Simulation summary

Zn<sub>2</sub>HgCd<sub>2</sub>S<sub>5</sub> (space group Cm), +1% strain along the [010] axis, no transverse cell relaxation / PW91 / calculated smallest direct gap: 1.036 eV
PdPtGeSi (space group P2<sub>1</sub>/m), -1% equibiaxial strain in (100) / TPSS / volume: 15.5 Å³ per atom
TiPbO<sub>3</sub> (space group Pm-3m), at the lattice parameters of PbZrO<sub>3</sub> / RPBE (remark: doubtful) / electron effective mass: 0.77 electron masses
BiTiO3 (space group Pm-3m), at 4 GPa / DFT-r2SCAN / density of states within about 0.2 eV of the Fermi level: 0.451 states/eV per atom
SnMoS4 (space group P-6m2), +4.5% uniaxial strain along [0001] / PET-OMat-S+D3(BJ) (machine-learned potential) / volume: 20.4 Å³ per atom
CdSe (space group P6<sub>3</sub>mc) / DFT-PBEsol / formation energy: -0.56 eV per atom; vs measured: CdSe (α, P63mc): formation enthalpy -143.1 kJ/mol (298.15 K, selected value from second and third law evaluations, vapour pressure and EMF)
phenacite-type Ge<sub>3</sub>N<sub>4</sub> / DFT-PBEsol / electron effective mass: 0.23 electron masses
BiCaEu (space group I4/mmm) / DFT-PBEsol / magnetic moment: 2.48 μB per atom
LaLuAl2O6 (space group R32), +2.4% biaxial strain in the (0001) plane, other dimensions held / DFT-r2SCAN / electron effective mass: 1.75 electron masses
Ni<sub>2</sub>CoFe (space group C2/m) / SevenNet-l3i5 (machine-learned potential) / bulk modulus: 182 GPa
Mo<sub>3</sub>P (space group I-42m) / DFT-PBEsol / volume: 14.2 Å³ per atom; vs measured: volume 14.46 Å³/atom (173 K, diffraction)
TaNb4CN4 (space group Amm2), at 12 GPa / DFT (LDA) / density of states within about 0.2 eV of the Fermi level: 0.316 states/eV per atom
CsHgSbSe3 (space group Cmc21), +2% biaxial strain in the (100) plane / PBE0@PBE / calculated smallest direct gap: 2.442 eV; vs measured: unstrained CsHgSbSe3 (Cmcm): band gap 1.6 eV (powder, diffuse reflectance)
AgCa (space group Cmcm) / PET-MAD-S 1.6 (machine-learned potential) / volume: 26.8 Å³ per atom; vs measured: volume 27.05 Å³/atom (diffraction)
VMnP<sub>2</sub> (space group Pmn2<sub>1</sub>), uniaxially strained by -2% along [100] / RPBE / density of states within about 0.2 eV of the Fermi level: 0.778 states/eV per atom
cubic TiC / DFT-PBE / density of states within about 0.4 eV of the Fermi level: 0.162 states/eV per atom
Ti2P2As3Br3 (space group Cm), on the lattice of Ti2P2As3I3 / PBE+D3(BJ) / density of states within about 0.2 eV of the Fermi level: 0.430 states/eV per atom
hcp Sr / DFT-PBE / density of states within about 0.2 eV of the Fermi level: 1.384 states/eV per atom / mean Fermi velocity: 2.653 10⁵ m/s / Drude plasma energy (mean over directions): 2.479 eV / Drude plasma energy (in the basal plane): 2.234 eV / Drude plasma energy (along c): 2.909 eV / resistivity times mean free path, ρλ (mean over directions): 29.00 10⁻¹⁶ Ω m²
RhSr<sub>4</sub>SbO<sub>8</sub> (space group C2/m), uniaxially strained by +0.75% along [010] / DFT-PBEsol (remark: doubtful) / density of states within about 0.4 eV of the Fermi level: 0.130 states/eV per atom
CuRb<sub>4</sub>PBr<sub>3</sub> (space group P-6m2), at p = 2 GPa / DFT-PBE / lattice constant a: 9.580 Å / lattice constant c: 4.210 Å / density: 3.355 g/cm³ / mean distance to the nearest neighbour: 3.025 Å / shortest distance from Cu to its first shell of neighbours: 2.105 Å / longest distance from Cu to its first shell of neighbours: 2.105 Å
ordered Mg<sub>0.8</sub>Cd<sub>0.2</sub>O (space group I4/mmm) / PW91 / electron effective mass: 0.32 electron masses
ordered Sc<sub>0.5</sub>Al<sub>0.5</sub>N (space group P4/mmm) / optB86b-vdW / volume: 10.1 Å³ per atom
HgBa2Ca2Pd3O8 (space group P4/mmm) / DFT-PBEsol / lattice constant a: 3.963 Å / lattice constant c: 16.02 Å / density: 6.617 g/cm³ / mean distance to the nearest neighbour: 2.158 Å
NiAs-type MoN, under +2.25% shear between [1-100] and [11-20] / DFT (LDA) / density of states within about 0.2 eV of the Fermi level: 0.468 states/eV per atom / mean Fermi velocity: 7.048 10⁵ m/s
Ni<sub>2</sub>FeMnP<sub>2</sub> (space group Pmn2<sub>1</sub>), +2% (001) biaxial strain, out-of-plane dimension fixed / DFT-PBEsol / magnetic moment: 0.52 μB per atom
NiPdSi<sub>4</sub> (space group R-3m), at the lattice parameters of CoNiSi<sub>4</sub> / r²SCAN+rVV10 / density of states within about 0.2 eV of the Fermi level: 0.293 states/eV per atom
double perovskite TiLa<sub>2</sub>MgO<sub>6</sub>, uniaxially strained by +1.6% along [100] / CHGNet 0.3.0 (machine-learned potential) / volume: 12.6 Å³ per atom; vs measured: unstrained TiLa2MgO6 (P21/c): volume 12.10 Å³/atom (diffraction)
Ba3ZrHf2O9 (space group P4/mmm), +1% biaxial strain in the (001) plane / DFT-PBE / calculated band gap: 3.21 eV
Al<sub>3</sub>GaIn<sub>2</sub>N<sub>6</sub> (space group Cm), under +1.5% shear between [100] and [010] / DFT-PBEsol / calculated band gap: 1.59 eV
defect chalcopyrite Ga<sub>2</sub>CdSe<sub>4</sub>, -2% equibiaxial strain in (001) / DFT-r2SCAN / volume: 25.6 Å³ per atom; vs measured: unstrained Ga2CdSe4 (I-4): volume 25.28 Å³/atom (diffraction)
half-Heusler BiCoZr / DFT-PBE / lattice constant a: 6.219 Å / density: 9.919 g/cm³ / mean distance to the nearest neighbour: 2.693 Å; vs measured: a = 6.174 Å (polycrystal, X-ray diffraction)
BiCl<sub>3</sub> (space group Pm-3m), +1% equibiaxial strain in (001) / DFT-PBE / volume: 40.8 Å³ per atom; vs measured: unstrained BiCl3 (Pna21): volume 27.58 Å³/atom (diffraction)